Calculated properties

Calculations on InAl₃As₃P (Amm2) with revTPSS yield an onset of strong absorption (10 per μm) of 2.555 eV, a reflectance at 589 nm of 33.11 %, a refractive index at 589 nm of 3.700, an extinction coefficient at 589 nm of 0.186, a refractive index at 193 nm of 1.249 and an extinction coefficient at 193 nm of 2.608.
With PET-MAD-S 1.6+D3(BJ) (machine-learned potential), we obtain for Sr2TeSe2 (I4/mmm) (at 1 GPa) a volume of 29.3 Å³ per atom.
With WC, we obtain for Au5Sn (R32) (+3% biaxial strain in the (0001) plane) (remark: doubtful: the k-mesh, or the interpolation on it, may be too coarse) a density of states within about 0.2 eV of the Fermi level of 0.344 states/eV per atom.
With optB88-vdW, we obtain for Sc2SbTe (Pmmn) an energy of formation of -1.14 eV per atom.
With r2SCAN0, we obtain for Sr₂BiNbO₆ (C2/m) a calculated smallest direct gap of 4.108 eV.
Calculations on PbAl₂ZrO₆ (P4/mmm) with MACE-MPA-0 (machine-learned potential) yield an elastic constant C44 of 125.1 GPa, a Poisson's ratio (Hill average) of 0.233, a longitudinal speed of sound in a polycrystal of 6.725 km/s, a transverse speed of sound in a polycrystal of 3.969 km/s and an elastic Debye temperature of 596.9 K.
Calculations on MnReIr₈ (P4/m) (spins up-up-down) with HSE06 yield a net moment of 0.12 μB per atom.
Calculations on HfWSe₄ (P-3m1) with rVV10 yield a shear modulus (Hill average) of 26.27 GPa, a Young's modulus (Hill average) of 64.51 GPa, an elastic constant C11 of 111.0 GPa, an elastic constant C12 of 19.12 GPa, an elastic constant C13 of 17.22 GPa and an elastic constant C33 of 50.35 GPa.
Calculations on C22H12S2 (P21) (+4.5% shear strain between [010] and [100]) with SevenNet-0+D3(BJ) (machine-learned potential) yield an energy relative to the unstrained cell of 0.483 meV/atom and a shear stress of 0.339 GPa.
With r2SCAN+rVV10, we obtain for Sn₂PtSe₆ (C2/m) (+2% biaxial strain in the (001) plane, other dimensions held) a mean distance to the nearest neighbour of 2.610 Å, a shortest distance from Sn to its first shell of neighbours of 2.710 Å and a longest distance from Sn to its first shell of neighbours of 2.748 Å.
With PBEsol, we obtain for Au4Sc4TeSe7 (Pm) (on the lattice of Au4In4TeSe7) (remark: doubtful: a control may not isolate what it is meant to, or may not be quite as described) a hole mass (harmonic mean over directions) of 0.808 m_e.
With PBEsol, we obtain for Ta₄InGa (C2/m) (+2% biaxial strain in the (001) plane) a volume of 18.0 Å³ per atom.
In experiments on Ga2TeSe2 (I41md), the volume is 28.26 Å³/atom (diffraction). With PBEsol, we obtain for Ga₂TeSe₂ (P1) a volume of 26.6 Å³ per atom.
Calculations on BaCoSeSO₈ (Cm) (spins parallel) with LDA yield a largest spin moment on one atom of 2.497 μB.
With HSE06+D3, we obtain for MgV2O2F8 (C2/m) (+2% biaxial strain in the (001) plane, other dimensions held) a calculated smallest direct gap of 5.497 eV, an energy relative to the unstrained cell of 2.200 meV/atom and a mean in-plane stress, positive in tension of 1.706 GPa.
With HSE06, we obtain for V₂Ta₂Mo₃ (C2/m) (on the lattice of V2W2Mo3) a calculated band gap of 0.00 eV.
Calculations on carbon diselenide (P4₂/mnm) (at 4 GPa) with HSE06+D3 yield a lattice constant a of 5.013 Å, a lattice constant c of 5.621 Å, a density of 3.996 g/cm³, a mean distance to the nearest neighbour of 1.678 Å, a shortest distance from C to its first shell of neighbours of 1.678 Å and a longest distance from C to its first shell of neighbours of 1.678 Å.
Calculations on Ba₄Zn₂PNAs₂ (Pm) (-0.5% biaxial strain in the (001) plane) with BLYP+D3(BJ) yield a hole mass (harmonic mean over directions) of 0.264 m_e.
With PBEsol, we obtain for V₂Co₃Pd (C2) an energy of formation of -0.09 eV per atom.
With SG4, we obtain for ZrNbMnFe (F-43m) a volume of 14.6 Å³ per atom.
With r2SCAN+rVV10, we obtain for 1T-palladium diselenide a density of states within about 0.2 eV of the Fermi level of 0.381 states/eV per atom and a mean Fermi velocity of 5.295 10⁵ m/s.
Calculations on CuTePSe (R3m) (on the lattice of CuTeAsSe) with HSE06 yield a calculated smallest direct gap of 0.331 eV.
Calculations on MoNi₇ (P-6m2) with HISS yield a bulk modulus of 244 GPa.
With PET-OMat-S (machine-learned potential), we obtain for ZnGaSbS (R3m) an elastic constant C44 of 25.68 GPa, a Poisson's ratio (Hill average) of 0.257, a longitudinal speed of sound in a polycrystal of 4.286 km/s, a transverse speed of sound in a polycrystal of 2.450 km/s and an elastic Debye temperature of 275.8 K.
With r2SCAN, we obtain for Ag₁₂In₃Sn (P4/mmm) a lattice constant a of 4.185 Å, a lattice constant c of 16.88 Å, a density of 9.870 g/cm³ and a mean distance to the nearest neighbour of 2.959 Å.
With r2SCAN+SOC, we obtain for LaCoIr (Imma) a density of states within about 0.2 eV of the Fermi level of 0.945 states/eV per atom.
Experiment gives N2 (solid) a density of 1.031 g/cm³ (5 K). Calculations on elemental nitrogen (R-3c) with HSE06+D3 yield a lattice constant a of 9.464 Å, a density of 1.105 g/cm³, a mean distance to the nearest neighbour of 1.102 Å and a shortest distance from N to another atom of 1.102 Å.
With HSE06, we obtain for Li₂Ta₂SeS₃ (P3m1) a calculated band gap of 1.12 eV.
Calculations on Al6PSb5 (Pmmm) with PBEsol yield a volume of 20.7 Å³ per atom.
In the lab, Ge (diamond cubic, Fd-3m) shows a highest zone-centre phonon of 300.5 cm⁻¹ (300 K, micro-Raman spectroscopy). With PBEsol, we obtain for BC8 germanium (remark: without LO-TO splitting) a top optical phonon of 254 cm⁻¹.
Calculations on Fe₂Pd₂Ni₅ (C2/m) (+1.5% biaxial strain in the (010) plane) with PBEsol yield a net moment of 1.06 μB per atom.
With PET-OMat-S (machine-learned potential), we obtain for HfNb₃Mo₂Ge₄ (Amm2) a bulk modulus of 173 GPa.